Computed values

* kesterite Cu2ZnGeS4 (I-4), Te substituting for Cu (site 2 of 2), 1 in 8: HSE06 (remark: doubtful) calculated maximum bandgap in the neighbourhood of the Fermi energy 0.881 eV [lab value: undoped Cu2ZnGeS4 (I-4): band gap 2.25 eV (single crystal, spectroscopic ellipsometry at room temperature)]
* Ti2Si3C5 (Imm2): PBEsol calculated maximum bandgap in the neighbourhood of the Fermi energy 0.924 eV, calculated occupied-unoccupied gap 0.924 eV
* Ga5Al3Se5S3 (P3m1), substitutional I on the S site (site 2 of 3), dopant: I, 11.1%: PBEsol+D3(BJ) calculated maximum bandgap in the neighbourhood of the Fermi energy 0.880 eV, calculated occupied-unoccupied gap 0.000 eV
* Mg2ZnO3 (Cmmm), neutral Mg vacancy (site 3 of 3), supercell of 48 atoms: DD-RSH-CAM (remark: doubtful) calculated maximum bandgap in the neighbourhood of the Fermi energy 4.099 eV, cell spin magnetic moment 2 μB
* CuC3NH4I, 2D sheet: LDA calculated maximum bandgap in the neighbourhood of the Fermi energy 0.892 eV, calculated occupied-unoccupied gap 0.892 eV
* Zn6S4SeTe (Cm), neutral Se interstitial, 36-atom cell: HSE06 calculated maximum bandgap in the neighbourhood of the Fermi energy 2.135 eV, calculated occupied-unoccupied gap 2.135 eV
* MgZn4S4Se (Imm2), Ga substituting for Mg, 1 in 5: DD-r2SCANH calculated maximum bandgap in the neighbourhood of the Fermi energy 2.372 eV, calculated occupied-unoccupied gap 0.995 eV, cell spin magnetic moment 1 μB, maximum site-projected spin moment 0.281 μB
* ThZrTiO6 (Cm), neutral Ti-on-Th antisite defect, supercell of 36 atoms: HSE06 calculated maximum bandgap in the neighbourhood of the Fermi energy 4.943 eV, calculated occupied-unoccupied gap 4.943 eV